According to r²SCAN, MgZrNi (Fmmm) (remark: the magnetic order is undecided) has a largest atomic magnetic moment of 0.18 μB, a magnetization of 0.08 T, a magnitude of the spin polarisation P at the Fermi energy of 12 % and an E(lowest non-FM order) − E(FM) of 1 meV per magnetic atom.

According to GGA-PBEsol, cubic perovskite BaZrO3 has a ρ_calc of 6.28 g/cc. Measurements on it find a density of 6.26 g/cm³ (pycnometry).

According to r2SCAN+rVV10, K2NiCl6 (#225) has an average volume per atom of 23.7 Å³/atom.

At the r²SCAN level, B33 TiNi shows a theoretical band-gap energy of 0.00 eV. In experiments on TiNi (phase not stated), the band gap is 0 eV (metallic, no gap).

At the r²SCAN level, SrIrIn2 (#63) shows an average volume per atom of 24.3 Å³/atom.

According to r2SCAN+U, Na3Fe5O9 (#2) has a ρ_calc of 4.43 g/cc and an energy relative to competing phases of 54 meV per atom.

According to r²SCAN, LuNiGe2 (#63) has a bulk modulus B0 of 113 GPa.

According to GGA-PBE, MoBe2C2 (#194) has a shear modulus μ of 234 GPa and a Young's modulus E of 542 GPa.

At the GW (G0W0 from r2SCAN) level, Rb3AgC4 (#166) (start: r²SCAN) shows a theoretical band-gap energy of 4.90 eV.

At the r²SCAN level, InVI3 (R3c) shows a magnetization M of 0.00 μB/atom.

According to r²SCAN, alpha-ThSi2-type LaSi2 has a magnetization M of 0.00 μB/atom.

At the r2SCAN+rVV10 level, BiBO3 (#9) shows an average volume per atom of 12.6 Å³/atom. As measured, BiBO3 (P21/c) has a volume of 13.07 Å³/atom (diffraction).

At the DD-r2SCANH with spin-orbit coupling level, Ba4As2O (#64) shows a theoretical band-gap energy of 1.65 eV.

According to GGA-PBE, LiF3 (#119) has a theoretical direct gap Eg^dir of 1.82 eV.

According to r2SCAN+rVV10, O3-NiO2 has a magnetization M of 0.00 μB/atom.

According to r²SCAN, LiRuGa2 (#225) has a ρ_calc of 7.61 g/cc, a crystal binding energy relative to isolated atoms of 3.74 eV per atom and a total density of states (TDOS) at EF of 0.39 per eV per atom.

According to r2SCAN+rVV10, LiEuSb (P-6m2) has a bulk modulus B0 of 37 GPa.

At the r²SCAN level, NaLuSe2 (#194) shows a formation energy of -1.88 eV per atom.

At the r²SCAN level, Mg4Au2P3 (#166) shows a width of the central 80% of the occupied Au d states of 1.32 eV.

At the r²SCAN level, Mn6Au2Sn (P4/nmm) shows an average volume per atom of 16.2 Å³/atom.

According to r²SCAN, W2CoNiSi2 (Ama2) has an average volume per atom of 12.1 Å³/atom.

At the HSE06 level, Zr4Se9S3 (Pm) shows a theoretical band-gap energy of 1.28 eV.

According to r²SCAN, ZrOsBe (#189) has a magnetization M of 0.00 μB/atom.

According to r2SCAN+rVV10, KH3C2O6 (#148) has an average volume per atom of 10.7 Å³/atom.

According to r2SCAN+U, Li2MnO2F (#12) has a ρ_calc of 3.73 g/cc and an energy relative to competing phases of 20 meV per atom.

At the r2SCAN+U level, FeO (C2/c) shows a current spin polarization along the optimal direction of 0.0 %, a maximum altermagnetic spin splitting of 0.00 eV, a mean altermagnetic band splitting of 0.000 eV and an E(lowest non-altermagnetic order) − E(lowest altermagnetic order) of -18.7 meV per magnetic atom.

According to GGA-PBE, NaCrVF6 (P42nm) has a formation energy of -2.65 eV per atom.

At the r2SCAN+rVV10 level, RbIBr2 (#62) shows an average volume per atom of 36.1 Å³/atom.

At the r2SCAN+U level, MnFe2O6 (#149) shows a ρ_calc of 5.09 g/cc and an energy relative to competing phases of 117 meV per atom.

According to HSEsol, HfIBr2 (#38) has a theoretical direct gap Eg^dir of 0.96 eV, a ρ_calc of 5.40 g/cc and an energy relative to competing phases of 1 meV per atom.

At the r2SCAN+rVV10 level, Rb3Li3Sb2 (#166) shows a magnetization M of 0.00 μB/atom.

At the r²SCAN level, CsLiAs2O6 (#1) shows a theoretical band-gap energy of 4.15 eV.